{"formula": "rhombohedral ordered CoGe0.25Si0.75", "sg": "R3", "case": "uniaxially strained by +1% along [0001]", "xc": "GGA-PBEsol", "volume per atom [Å^3/atom]": 11.0}
{"formula": "tetragonal Fe4CoNi3", "sg": "P4mm", "case": "ε_biax = -1.2% in the (100) plane", "xc": "GGA-PBEsol", "volume per atom [Å^3/atom]": 10.6}
{"formula": "BiAs", "sg": "P63/mmc", "xc": "GGA-PBE", "volume per atom [Å^3/atom]": 28.0}
{"formula": "tetragonal Li5ZrNAs2", "sg": "P4/mmm", "xc": "MACE-MPA-0 (machine-learned potential)", "volume per atom [Å^3/atom]": 15.2}
{"formula": "Sn2SiGeO8", "sg": "Imm2", "xc": "GGA-PBEsol", "volume per atom [Å^3/atom]": 10.4}
{"formula": "monoclinic Ta2ZrCN2", "sg": "Pm", "xc": "MACE-MPA-0 (machine-learned potential)", "volume per atom [Å^3/atom]": 12.3}
{"formula": "trigonal ordered W0.25Mo0.75SeTe", "sg": "P3m1", "xc": "PBE+D3(BJ)", "volume per atom [Å^3/atom]": 21.8}
{"formula": "α-quartz GeO2", "sg": "P3221", "xc": "PET-OMat-S (machine-learned potential)", "volume per atom [Å^3/atom]": 14.4, "lab value": "volume 13.53 Å³/atom (diffraction)"}
{"formula": "orthorhombic CdSn3O4", "sg": "Pmm2", "case": "pressurized to 3 GPa", "xc": "r²SCAN+D3(BJ)", "volume per atom [Å^3/atom]": 15.8}
{"formula": "wurtzite CuCl", "sg": "P63mc", "case": "+1.6% uniaxial strain along [1-100]", "xc": "GGA-PBE", "volume per atom [Å^3/atom]": 20.0, "lab value": "unstrained CuCl (P63mc): volume 21.25 Å³/atom (diffraction)"}
{"formula": "MgAgAs-type LuAuSn", "case": "uniaxially strained by +1.6% along [001]", "xc": "PET-OMAD-S (machine-learned potential)", "volume per atom [Å^3/atom]": 23.8, "lab value": "unstrained LuAuSn (F-43m): volume 23.58 Å³/atom (diffraction)"}
{"formula": "orthorhombic ordered CuCl0.5Br0.5", "sg": "Amm2", "xc": "PET-OMat-S (machine-learned potential)", "volume per atom [Å^3/atom]": 18.2}
{"formula": "monoclinic ScInAlN3", "sg": "Cm", "case": "Cm chemical order, 29% hetero-pairs", "xc": "LDA", "volume per atom [Å^3/atom]": 12.8}
{"formula": "hexagonal BN", "sg": "P-6m2", "case": "relaxed from the WC structure type", "xc": "GFN1-xTB (tight binding)", "volume per atom [Å^3/atom]": 6.1, "lab value": "BN (F-43m): volume 5.91 Å³/atom (diffraction)"}
{"formula": "rhombohedral Y2TeO6", "sg": "R-3", "xc": "GGA-PBEsol", "volume per atom [Å^3/atom]": 17.2, "lab value": "Y2TeO6 (P212121): volume 13.08 Å³/atom (293 K, diffraction)"}
{"formula": "hexagonal ScFeGe", "sg": "P-62m", "case": "uniaxially strained by -0.8% along [0001]", "xc": "GGA-PBE", "volume per atom [Å^3/atom]": 16.0}
{"formula": "orthorhombic MoPbS4", "sg": "Cmmm", "xc": "r²SCAN", "volume per atom [Å^3/atom]": 23.3}
{"formula": "HfZrO4", "sg": "Pc", "xc": "GGA-PBE", "volume per atom [Å^3/atom]": 11.4}
{"formula": "orthorhombic Ru3NiCuAl3", "sg": "Amm2", "case": "ε_biax = -0.5% in the (001) plane", "xc": "GGA-PBE", "volume per atom [Å^3/atom]": 13.0}
{"formula": "monoclinic CdSnO3", "sg": "C2/m", "case": "ε_biax = -3.6% in the (001) plane", "xc": "GGA-PBEsol", "volume per atom [Å^3/atom]": 13.6}
{"formula": "monoclinic Sn2Si4C5Ge", "sg": "Pm", "case": "uniaxially strained by -0.5% along [100]", "xc": "GGA-PBE", "volume per atom [Å^3/atom]": 13.8}
{"formula": "trigonal ordered Ga0.75Al0.25N", "sg": "P3m1", "case": "ε_biax = -0.5% in the (10-10) plane", "xc": "PET-OMat-S (machine-learned potential)", "volume per atom [Å^3/atom]": 11.4}
{"formula": "tetragonal Ge2Si", "sg": "I-4m2", "xc": "rVV10", "volume per atom [Å^3/atom]": 23.3}
{"formula": "orthorhombic ordered Nb0.5Ta0.5O2", "sg": "Pmn21", "xc": "PET-MAD-S 1.6 (machine-learned potential)", "volume per atom [Å^3/atom]": 11.8}
{"formula": "hexagonal Cu3PAs", "sg": "P-6m2", "xc": "GGA-PBE", "volume per atom [Å^3/atom]": 17.9}
{"formula": "rhombohedral Li2TiWO6", "sg": "R3", "xc": "PET-OMat-S (machine-learned potential)", "volume per atom [Å^3/atom]": 11.0}
{"formula": "cubic MnSe", "sg": "Fm-3m", "xc": "GGA-PBE", "remark": "not the ground state", "volume per atom [Å^3/atom]": 19.6, "lab value": "volume 20.66 Å³/atom (diffraction)"}
{"formula": "trigonal ZnSiN2", "sg": "P3m1", "xc": "GGA-PBEsol", "volume per atom [Å^3/atom]": 10.5}
{"formula": "trigonal Y2Au2MgSn", "sg": "P3m1", "xc": "revPBE", "volume per atom [Å^3/atom]": 24.4}
{"formula": "CdHgSe2", "sg": "P-4m2", "case": "-0.5% biaxial strain in the (001) plane", "xc": "Stillinger-Weber (force field)", "volume per atom [Å^3/atom]": 27.8}
{"formula": "rhombohedral MgBe4Au3", "sg": "R3", "xc": "MACE-MPA-0 (machine-learned potential)", "volume per atom [Å^3/atom]": 13.1}
{"formula": "rhombohedral BiSb", "sg": "R3m", "case": "ε_biax = +1.5% in the (11-20) plane", "xc": "GGA-PBE", "volume per atom [Å^3/atom]": 35.0}